crystal, space group, case, measured, method, remark, result
orthorhombic Cr3B4, "Immm, #71", -, "formation enthalpy = -281.2 kJ/mol (orthorhombic, 298 K)", SCAN, -, formation energy -0.35 eV/atom
SiB6, Pm-3m, -, SiB6 (phase not stated): formation enthalpy = -122 kJ/mol, r2SCAN, -, formation energy 0.51 eV/atom
rutile titanium(IV) oxide, -, geometry optimized with r2SCAN, smallest direct gap = 3.2 eV (rutile), LC-ωPBE, -, computed least direct gap 8.79 eV
Li2MoO4, R-3, -, formation enthalpy = -363.36 kcal/mol (298 K), r2SCAN+D3, -, formation energy -2.32 eV/atom
tetragonal uranium disilicide, "I41/amd, #141", -, volume = 18.14 Å³/atom (diffraction), vdW-DF2, -, volume 19.9 Å³/atom
triclinic TlInP2Se6, "P-1, #2", -, -, RPBE, it relaxed far from the starting structure, computed least direct gap 1.71 eV
monoclinic Ag7PbP3S12, "P21/c, #14", -, -, r2SCAN+D4, -, lattice constant a 10.783 Å; lattice constant b 9.854 Å; lattice constant c 21.184 Å; cell angle β 118.73 degrees
C15 Laves phase CeIr2, -, -, -, rev-vdW-DF2, -, magnetic moment 0.00 μB/atom
monoclinic lanthanum(III) phosphate, -, -, "a = 6.839, b = 7.075, c = 6.508 Å (monazite, P21/n setting, powder XRD, on the paper's own axes)", r2SCAN+rVV10, -, lattice constant a 6.494 Å; lattice constant b 7.066 Å; lattice constant c 8.281 Å; cell angle β 126.68 degrees
rhombohedral sodium indate, "R-3m, #166", -, "band gap = 3.9 eV (rhombohedral delafossite, powder, diffuse reflectance spectroscopy)", r2SCAN+D3, -, computed least direct gap 2.84 eV
löllingite-type ruthenium diarsenide, -, geometry optimized with r2SCAN, -, G0W0@r2SCAN, -, computed least direct gap 1.15 eV
scheelite lithium yttrium tetrafluoride, -, -, -, "r2SCAN, harmonic", -, highest phonon at Γ with LO-TO splitting 587 cm⁻¹
hexagonal lanthanum tribromide, -, lattice parameters and atomic positions from r2SCAN+rVV10, "optical gap = 5.4 eV (10 K, synchrotron luminescence excitation spectra)", HSE06, -, computed band gap 4.64 eV
InBr, Cmcm, -, "smallest direct gap = 2.33 eV (2 K, polarised reflection)", HSE06, -, computed least direct gap 2.00 eV
AuCu3-type TmPt3, -, -, "formation enthalpy = -364 kJ/mol, or -0.944 eV per atom (give or take 0.022, by direct synthesis calorimetry)", revPBE, -, formation energy -1.05 eV/atom
Hf2SnC MAX phase, P63/mmc, -, -, PBE, -, formation energy -0.75 eV/atom